According to DFT-LDA, CaMnSi2O6 [R-3] (-3% uniaxial strain along [11-20]) has a net magnetic moment of 0.50 μB/atom.
At the GGA-PBEsol level, MgGePN [I2$_{1}$2$_{1}$2$_{1}$] shows a longitudinal speed of sound in a polycrystal of 6.311 km/s, a transverse speed of sound in a polycrystal of 3.427 km/s and an elastic Debye temperature of 451.5 K.
According to HSE, Ru2CuAl3 [Cmmm] (remark: without LO-TO splitting) has a highest zone-center phonon frequency of 392 cm-1.
According to GGA-PBEsol, Sr$_{4}$GeSI$_{2}$ [P2/m] has a lowest optical phonon at the zone centre (negative if imaginary) of 49.56 cm⁻¹.
According to SevenNet-0 (machine-learned potential), Mg$_{2}$HfIn [C2/m] has a volume of 21.4 Å³/atom.
At the r²SCAN level, LaLuY$_{2}$O$_{6}$ [Pm] (+0.5% [100] uniaxial strain) shows a volume of 14.1 Å³/atom.
According to GGA-PBEsol, Ti$_{4}$CuAl$_{5}$ [P$\bar{6}$m2] has a density of states within about 0.2 eV of the Fermi level of 0.928 states/eV per atom, a shear modulus (Hill average) of 51.43 GPa, a Young's modulus (Hill average) of 134.1 GPa, an elastic constant C11 of 151.8 GPa, an elastic constant C12 of 96.89 GPa and an elastic constant C13 of 73.37 GPa.
At the PBEsol0 level, NaRbK$_{2}$OI$_{2}$ [I4mm] shows a calculated smallest direct gap of 3.135 eV.
According to SCAN+rVV10, Cs2RbRhF6 [R-3] (remark: doubtful) has a formation energy of -2.71 eV/atom.
According to r²SCAN+rVV10, ScTlSnBr$_{6}$ [P312] (+1.5% [1$\bar{1}$00] uniaxial strain) has a volume of 34.8 Å³/atom.
At the DFT-LDA level, Pb$_{2}$HgSTe$_{2}$ [Imm2] (remark: without LO-TO splitting) shows a highest zone-center phonon frequency of 156 cm-1.
According to HSE, PtCs2Cl2Br2 [Pmm2] (-3% biaxial (001) strain at constant perpendicular cell length) has a calculated smallest direct gap of 3.333 eV, an energy relative to the unstrained cell of 6.036 meV/atom and a mean in-plane stress, positive in tension of -0.852 GPa.
At the BEEF-vdW level, GdCo3B2 [P6/mmm] shows a density of states within about 0.4 eV of the Fermi level of 0.661 states/eV per atom, a spin polarisation near the Fermi level of 3.64 % and a largest spin moment on one atom of 6.782 μB.
According to HSE, SrHg$_{2}$In$_{2}$ [I4/mmm] (remark: without LO-TO splitting) has a highest zone-center phonon frequency of 123 cm-1.
According to PBEsol+DMFT, NiAsTe [P3m1] has a largest lasting moment of a d shell in the paramagnet of 0.043 μB, a largest instantaneous moment of a d shell of 1.012 μB and a mass enhancement of the quasiparticles of 1.092.
At the r²SCAN level, In$_{3}$P$_{2}$As [P3m1] (remark: without LO-TO splitting) shows a highest zone-center phonon frequency of 327 cm-1.
According to r²SCAN+D4, KAgCdS$_{2}$ [P2/c] has a hole mass (harmonic mean over directions) of 1.045 m_e.
At the PET-MAD-S 1.6+D3(BJ) (machine-learned potential) level, YNiSb [F$\bar{4}$3m] (remark: doubtful) shows a mean lattice thermal conductivity at 300 K of 7.513 W/(m K) and a mean lattice thermal conductivity at 300 K with a single isotope of each element of 7.684 W/(m K). Experimentally, it has a thermal conductivity of 2.3 W/(m K) (300 K, lattice part).
According to rev-vdW-DF2, LaYInAl [F$\bar{4}$3m] has a calculated band gap of 0.00 eV.
At the optB88-vdW level, LaAgGa$_{6}$ [P4/mmm] shows a density of states within about 0.2 eV of the Fermi level of 0.268 states/eV per atom.
According to HSE, Ba2Mn3As2O2 [I-4m2] has a largest spin moment on one atom of 4.398 μB.
At the optB88-vdW level, HfPtPdCu [I$\bar{4}$m2] (under biaxial strain of +2.4% in the (001) plane) shows a volume of 16.0 Å³/atom.
At the GGA-PBEsol level, Sc$_{3}$W$_{2}$Se [Immm] shows a formation energy of 0.15 eV/atom.
At the BEEF-vdW level, Rb$_{2}$ZnGeSe$_{4}$ [I$\bar{4}$2m] (-3% equibiaxial strain in (100), other strain components zero) shows an energy relative to the unstrained cell of 10.68 meV/atom and a mean in-plane stress, positive in tension of -1.947 GPa.